First-principles data

ScNi4Rh [No. 216] was studied in DFT-PBEsol, where its total magnetic moment per atom equals 0.28 Bohr magnetons per atom.
Na7Fe2O2Cl9 [No. 71] was studied in r2SCAN+U+rVV10, where its ρ_calc equals 2.65 g/cm³ and its energy relative to competing phases equals 59 meV per atom.
Within DFT-r2SCAN, CaY2Ir [No. 62] is found to have a total magnetic moment per atom of 0.00 Bohr magnetons per atom.
PbNiSi2O6 [No. 15] was studied in r2SCAN+U, where its total magnetic moment per atom equals 0.00 Bohr magnetons per atom.
Ti2SiB2 [No. 194] was studied in DFT-r2SCAN, where its heat of formation equals -0.89 eV per atom.
Within r2SCAN+U, K2CoCl4 [No. 11] (remark: the magnetic order is undecided) is found to have a largest local moment of 2.58 μ_B, a μ_0M_s of 0.00 T and a FM stabilisation energy against the most favourable competing order of 0.0 meV per magnetic atom.
LiMg5NiCrO8 [No. 71] was studied in r2SCAN+rVV10, where its largest local moment equals 2.51 μ_B, its μ_0M_s equals 0.41 T and its FM stabilisation energy against the most favourable competing order equals 23 meV per magnetic atom.
Cs2Hf4O9 [C2/m] was studied in r2SCANh, where its total magnetic moment per atom equals 0.00 Bohr magnetons per atom.
RbWMoBr7 [P1] was studied in r2SCAN+rVV10, where its largest local moment equals 1.65 μ_B and its μ_0M_s equals 0.00 T.
MnS [No. 129] was studied in r2SCAN+rVV10, where its largest local moment equals 3.99 μ_B, its μ_0M_s equals 0.00 T and its FM stabilisation energy against the most favourable competing order equals -373.5 meV per magnetic atom. When MnS (Fm-3m) is measured, the ordered moment is 4.54 μB (powder, for Mn, 4.2 K, neutron diffraction).
K3FeO2 [No. 92] was studied in DFT-r2SCAN, where its calculated bandgap energy equals 1.89 eV.
Within DFT-r2SCAN, RbCdAs [No. 129] is found to have a heat of formation of -0.54 eV per atom.
ReNCl5 [No. 2] was studied in r2SCAN+rVV10, where its ρ_calc equals 3.96 g/cm³ and its cohesive energy of the solid equals 3.45 eV per atom.
LiFeF4 [No. 113] was studied in r2SCAN+U, where its ρ_calc equals 3.56 g/cm³ and its energy relative to competing phases equals -4 meV per atom.
Within DFT-r2SCAN, Y3CoAl3Ge2 [No. 189] is found to have a total magnetic moment per atom of 0.00 Bohr magnetons per atom.
Sm3PbN [No. 221] was studied in the Hubbard-I limit (on PBEsol, with multiplets scaled to measurement), where its unoccupied 4f state energy measured from the Fermi energy equals 0.80 eV and its valency of the lanthanide ion within Hubbard-I equals 3.
ScSeI [No. 129] was studied in r2SCAN+rVV10, where its ρ_calc equals 4.73 g/cm³, its cohesive energy of the solid equals 4.37 eV per atom and its DOS at the Fermi level equals 0.207 per eV per atom.
LuOF [No. 166] was studied in DFT-HSE06, where its calculated E_g (direct) equals 6.58 eV.
Tl4V2O7 [P-3m1] was studied in r2SCAN+U, where its total magnetic moment per atom equals 0.00 Bohr magnetons per atom.
AlGeS [R-3m] was studied in DFT-r2SCAN, where its total magnetic moment per atom equals 0.00 Bohr magnetons per atom.
Within DFT-PBE, CsAcBr4 [P4/nbm] is found to have a total magnetic moment per atom of 0.00 Bohr magnetons per atom.
Within r2SCAN+U+rVV10, MnAsO4·H2O [C2/c] is found to have a V/N of 10.5 Å³/atom. In the lab, it shows a volume of 9.94 Å³/atom (4 K, diffraction).
Within DFT-r2SCAN, Sc2TiFeRu4 [I41/amd] is found to have a heat of formation of -0.45 eV per atom.
Ag2Se [P42/m] was studied in DFT-r2SCAN, where its calculated bandgap energy equals 1.14 eV. In experiments on Ag2Se (phase not stated), the band gap is 0.15 eV (298 K, direct).
La2Mn2I [No. 127] was studied in DFT-PBE, where its V/N equals 26.2 Å³/atom.
Within the learned potential PET-OMATPES, at its own relaxed structure and not DFT's, Ni6Al2Si [No. 189] is found to have an equilibrium volume predicted by a machine-learned interatomic potential of 11.13 Å³/atom, a formation energy from a machine learning potential at its own optimized geometries of -0.460 eV per atom and a machine-learned force field energy above the hull of competing phases at MLFF-optimised geometries of 60 meV per atom.
TiCrAl6 [No. 123] was studied in DFT-r2SCAN, where its V/N equals 15.1 Å³/atom.
Within PBE0, RbTeF5 [I4mm] is found to have a heat of formation of -2.44 eV per atom.
Within DFT-r2SCAN, LuHfNbO6 [No. 8] is found to have a ρ_calc of 8.61 g/cm³, an energy relative to competing phases of 101 meV per atom and a cohesive energy of the solid of 7.25 eV per atom.
Within DFT-r2SCAN, UFeSi2 [Immm] (remark: the magnetic order is undecided) is found to have a total magnetic moment per atom of 0.27 Bohr magnetons per atom.
HfNi3H4 [Pmc21] was studied in DFT-r2SCAN, where its heat of formation equals -0.26 eV per atom.
Within r2SCAN+rVV10, LuAgSe2 [No. 166] is found to have a total magnetic moment per atom of 0.00 Bohr magnetons per atom.